## zinc-blende GeC in F-43m
DFT (PBEsol) results
mean atomic volume: 11.9 Å³/atom

## Y3AlO6 in #146
DFT (PBEsol) results
mean atomic volume: 12.5 Å³/atom

## Mg3S2Se in #8
DFT (PBEsol) results
mean atomic volume: 23.7 Å³/atom

## defect chalcopyrite CdAl2S4, +2.4% biaxial strain in the (110) plane
DFT (PBEsol) results
mean atomic volume: 22.8 Å³/atom
experiment: unstrained CdAl2S4 (I-4): volume 22.82 Å³/atom (diffraction)

## Y3Ru in #62
DFT (PBEsol) results
mean atomic volume: 25.6 Å³/atom

## Fe5Co2 in Fmmm, +0.8% biaxial strain in the (001) plane
DFT (PBEsol) results
mean atomic volume: 11.1 Å³/atom

## Ag5CuSn2 in #6, -1.2% uniaxial strain along [001]
PET-OMat-S (machine-learned potential) results
mean atomic volume: 18.7 Å³/atom

## ordered Ta0.4Nb0.6N in #12
DFT (PBEsol) results
mean atomic volume: 10.5 Å³/atom

## Fe5CuSe6 in #148, +1% biaxial strain in the (0001) plane
DFT (PBE) results
mean atomic volume: 16.3 Å³/atom

## Ge4SSe3 in P4/mmm
DFT (r2SCAN) results
mean atomic volume: 21.4 Å³/atom

## Sr2MgWO6 in I4/m
DFT (PBE) results
mean atomic volume: 12.8 Å³/atom

## In4S3Te3 in C2/m
PBE+D3(BJ) results
mean atomic volume: 27.0 Å³/atom

## Ga2AlSbAs2 in #119
PET-OMAD-S (machine-learned potential) results
mean atomic volume: 24.6 Å³/atom

## 1T-TiSe2 in P-3m1, +1% biaxial strain in the (0001) plane
DFT (LDA) results
mean atomic volume: 20.4 Å³/atom
experiment: unstrained TiSe2 (P-3m1): volume 21.80 Å³/atom (diffraction)

## CaCuMnF6 in #163
PBE+U results
mean atomic volume: 13.9 Å³/atom

## MoRu11 in #155, -1% uniaxial strain along [1-100]
PET-OMAD-S (machine-learned potential) results
mean atomic volume: 13.4 Å³/atom